ThCu6 (Pnma): theory against experiment

Volume. Measurements give 14.87 Å³/atom (diffraction). Calculations give 14.57 Å³/atom with r2SCAN.